Formula; Symmetry; System; Method; Remark; Result; measured
Zn5MgO6; Cm, monoclinic; +2.4% biaxial strain in the (001) plane, other dimensions held; vdW-DF-cx; -; electron band mass 0.18 m_0; -
GaIn2As3; I-4m2, tetragonal; +1.5% biaxial strain in the (001) plane; DFT-PBEsol; -; lattice strain Δd/d_0 of the (001) planes -1.638 %; -
Heusler SnCo2Ti; -; at 1.5 GPa; DFT-PBE; -; magnetization M 0.50 μB per atom; SnCo2Ti (Fm-3m) at ambient pressure: saturation moment per atom = 0.49 μB
NbWCrSi6; I4mm; -; PET-OMat-S (machine-learned potential); without LO-TO splitting; maximum zone-center phonon frequency (no LO-TO splitting) 452 cm⁻¹; -
Pt4ZrCa; F-43m, cubic; on the lattice of BaZrPt4; rSCAN; -; D(E) averaged from about 0.2 eV below to about 0.2 eV above E_F 0.513 states/eV per atom; -
Zn2SrP2; P-3m1, trigonal; +1.5% shear strain between [11-20] and [0001]; PET-MAD-S 1.6 (machine-learned potential); -; minimum optical phonon frequency ω_min at the Γ point (imaginary modes negative) 91.51 cm⁻¹; -
TiSiC2; P3m1, trigonal; on the lattice of HfSiC2; DFT (LDA); -; electron band mass 1.00 m_0; -
ordered Ge0.5Si2.5N4; Pm, monoclinic; +6.75% shear strain between [010] and [001]; HSE06@PBE; -; calculated smallest direct gap 5.765 eV; -
GaTlSeTe; P4/mbm, tetragonal; -; DFT (LDA); -; average volume per atom 26.9 A^3/atom; -
LiSbSe2; -; nanosheet, +1% biaxial strain in its plane; DFT-PBEsol; without LO-TO splitting; maximum zone-center phonon frequency (no LO-TO splitting) 283 cm⁻¹; -
ordered AlP0.25As0.5Sb0.25; P3m1, trigonal; on the lattice of Ga4PAs2Sb; MACE-MPA-0+D3(BJ) (machine-learned potential); -; "Hill shear modulus 33.64 GPa; E_Hill 88.49 GPa; elastic constant C11 120.3 GPa; elastic constant C12 57.74 GPa; elastic constant C13 52.05 GPa; elastic constant C33 156.7 GPa"; -
ordered Hf0.75Zr0.25Se2; P2/m, monoclinic; +1.5% biaxial strain in the (100) plane, other dimensions held; HSE06@PBE; -; calculated band-gap energy 1.04 eV; -
TiLuSi2O7; C2/c, monoclinic; -; SevenNet-l3i5 (machine-learned potential); -; "Hill shear modulus 44.94 GPa; E_Hill 122.7 GPa; Hill-averaged Poisson ratio 0.365; polycrystalline longitudinal elastic wave velocity v_l 6.568 km/s; S-wave velocity of the polycrystalline material 3.028 km/s; θ_D from the mean sound velocity 443.1 K"; -
Sn8AuPd; C222, orthorhombic; +2% biaxial strain in the (001) plane, other dimensions held; PET-OMAD-S (machine-learned potential); -; "energy relative to the unstrained structure 7.849 meV per atom; average in-plane stress (tensile positive) 2.465 GPa"; -
CrRb3Br6; I4/mmm, tetragonal; at 8 GPa; DFT-PBEsol; -; largest local magnetic moment (spin contribution) 2.608 Bohr magnetons; -
Mo3Ti; Pm-3n, cubic; -; DFT-r2SCAN; -; D(E) averaged from about 0.2 eV below to about 0.2 eV above E_F 0.868 states/eV per atom; -